DFT-PBEsol gives SnPtAgLi (F-43m, #216) an energy of formation of -0.44 eV/atom.
PBE0@PBE gives CaCNSb (R3m, #160) a computed band gap of 1.51 eV.
In experiments on FeLaO3 (Pnma), the volume is 12.14 Å³/atom (275 K, diffraction). DFT-PBE gives rhombohedral FeLaO3 a volume of 11.8 Å³/atom.
HSE06@PBE predicts that Na3HF2 (C2/m, #12) (+0.8% uniaxial strain along [100]) has a computed smallest direct gap of 5.374 eV.
Measurements on AlN (hexagonal, P63mc) find a = 3.111, c = 4.974 Å (ceramic, after sintering at 4.95 GPa and 1700 C, X-ray diffraction). Measurements on unstrained AlN (wurtzite, P63mc) find a density of 3.3 g/cm³ (298 K). DFT-PBEsol gives AlN (+1% biaxial strain in the (0001) plane) a lattice constant a of 3.145 Å, a lattice constant c of 4.953 Å, a density of 3.209 g/cm³, a mean distance to the nearest neighbour of 1.903 Å, a shortest distance from Al to its first shell of neighbours of 1.903 Å and a longest distance from Al to its first shell of neighbours of 1.907 Å.
PET-MAD-S 1.6 (machine-learned potential) predicts that a two-dimensional crystal of Sc2Te3 (-2% uniaxial strain along a shortest lattice vector) (remark: without LO-TO splitting) has a top optical phonon of 255 cm-1.
r2SCAN+rVV10 gives TiZrHfN3 (P3m1, #156) (+0.75% biaxial strain in the (0001) plane) a density of states within about 0.2 eV of the Fermi level of 0.338 states/eV per atom.
PET-OMat-S (machine-learned potential) predicts that TaV4WC6 (P-6) (-1.6% biaxial strain in the (0001) plane) has a volume of 9.6 Å³/atom.
PBE+D3(BJ) gives Mo2Se3Te (Imm2, #44) (+0.75% biaxial strain in the (010) plane) an energy relative to the unstrained cell of 1.322 meV/atom and a mean in-plane stress, positive in tension of 1.456 GPa.
DFT-PBEsol gives CdHgSTe (R3m, #160) (+0.75% biaxial strain in the (10-10) plane) a strain normal to the (10-10) plane of -0.864 %.
DFT-PBE predicts that HfZrBa2O6 (P4/mmm, #123) has a shear modulus (Hill average) of 96.67 GPa, a Young's modulus (Hill average) of 240.0 GPa, a Poisson's ratio (Hill average) of 0.241, a longitudinal speed of sound in a polycrystal of 6.309 km/s and a transverse speed of sound in a polycrystal of 3.684 km/s.
DFT-PBE gives Bi3Al2In (P3m1, #156) a volume of 35.6 Å³/atom.
In experiments on TiO2 (phase not stated), the formation enthalpy is -912 kJ/mol (298 K). DFT-PBE predicts that TiO2 (P42/nmc, #137) has an energy of formation of -2.91 eV/atom.
Measurements on WO3 (P21/c) find an electron mass of 0.9 m_e (298 K, approximate value). DFT-PBEsol gives hexagonal WO3 (P6/mmm, #191) a mean electron mass of 0.25 m_e.
PET-OMat-S (machine-learned potential) gives GaN (+0.5% uniaxial strain along [11-20]) a lowest optical phonon at the zone centre (negative if imaginary) of 146.7 cm⁻¹.
Experiment gives unstrained InGaP2 (alloy, F-43m) a highest zone-centre phonon of 372 cm⁻¹ (infrared transmission). MACE-MPA-0+D3(BJ) (machine-learned potential) gives InGaP2 (P3m1) (-3% biaxial strain in the (0001) plane) (remark: without LO-TO splitting) a top optical phonon of 378 cm-1.
DFT (r2SCAN) predicts that VMnBa3O7 (I4mm, #107) has a largest spin moment on one atom of 3.380 μB.
PET-MAD-S 1.6 (machine-learned potential) gives TaVS5 (Pmm2) a lowest optical phonon at the zone centre (negative if imaginary) of 30.31 cm⁻¹.
MACE-MPA-0 (machine-learned potential) gives PdFeMn (I4mm, #107) (remark: doubtful: it relaxed to a cell whose proportions differ from the given one's by over 8%) an energy of formation of 0.01 eV/atom.
DFT (r2SCAN) gives CoCuLiF6 (Cmm2, #35) a net moment of 0.00 μB/atom.
DFT-PBEsol predicts that tetragonal Fe2BaAs2 (I4/mmm, #139) (+0.8% uniaxial strain along [001]) has a density of states within about 0.2 eV of the Fermi level of 0.648 states/eV per atom, an energy relative to the unstrained cell of 0.257 meV/atom and a uniaxial stress, positive in tension of 0.432 GPa.
PET-OMAD-S (machine-learned potential) predicts that GaCu6Si (Pmm2, #25) has a shear modulus (Hill average) of 51.36 GPa, a Young's modulus (Hill average) of 137.0 GPa, a Poisson's ratio (Hill average) of 0.334, a longitudinal speed of sound in a polycrystal of 4.935 km/s, a transverse speed of sound in a polycrystal of 2.464 km/s and an elastic Debye temperature of 361.9 K.
DFT (r2SCAN) predicts that Na2VCS (P-6m2) has a net moment of 0.31 μB/atom.
DFT-PBEsol gives GeSb2Se4 (I-4m2, #119) (at 1.5 GPa) a change in volume of -2.417 %.
DFT-PBE gives D03 W3Ta a density of states within about 0.2 eV of the Fermi level of 0.380 states/eV per atom and a mean Fermi velocity of 7.940 10⁵ m/s.
PET-OMAD-S (machine-learned potential) gives Pb2SSe (R-3m) (+2.4% biaxial strain in the (10-10) plane, other dimensions held) an energy relative to the unstrained cell of 10.60 meV/atom and a mean in-plane stress, positive in tension of 2.479 GPa.
DFT-PBEsol predicts that CrCuS2 (R3m, #160) (+2% biaxial strain in the (0001) plane) (remark: doubtful) has a mean in-plane stress, positive in tension of 3.079 GPa.
DFT (LDA) predicts that PdPtMn2 (P4/mmm, #123) (remark: not the ground state) has a net moment of 2.23 μB/atom.
DFT-PBEsol gives Si3Sb4 (Fd-3m, #227) a density of states within about 0.4 eV of the Fermi level of 0.597 states/eV per atom.
revPBE predicts that Sn2Fe6Hf3C (P-3m1, #164) has a computed band gap of 0.00 eV.
PBE+D3(BJ) predicts that CrBr2 (P-1, #2) (+1% biaxial strain in the (001) plane) has a longest distance from Cr to its first shell of neighbours of 2.532 Å and a strain normal to the (001) plane of -0.779 %.
In experiments on unstrained Zr (hexagonal, P63/mmc), the density is 6.49 g/cm³. In experiments on unstrained Zr (α, P63/mmc), a = 3.23, c = 5.14 Å. DFT-PBE predicts that hexagonal close-packed Zr (+1% biaxial strain in the (10-10) plane) has a lattice constant c of 5.224 Å, a density of 6.399 g/cm³, a mean distance to the nearest neighbour of 3.207 Å, a shortest distance from Zr to its first shell of neighbours of 3.207 Å, a longest distance from Zr to its first shell of neighbours of 3.265 Å and a strain normal to the (10-10) plane of -0.871 %.